* MnFe2CoPt2 (space group P2/m): PET-OMat-S (machine-learned potential) volume per atom 13.5 Å^3/atom
* GeSi (space group Pmc21, #26): DFT-LDA volume per atom 20.6 Å^3/atom
* InSb (space group P4/mmm, #123), started as Cmmm: GGA-PBEsol volume per atom 26.5 Å^3/atom; vs experimental value: InSb (F-43m): volume = 33.85 Å³/atom (diffraction)
* C3Si2 (space group R3m, #160): PET-MAD-S 1.6 (machine-learned potential) volume per atom 9.6 Å^3/atom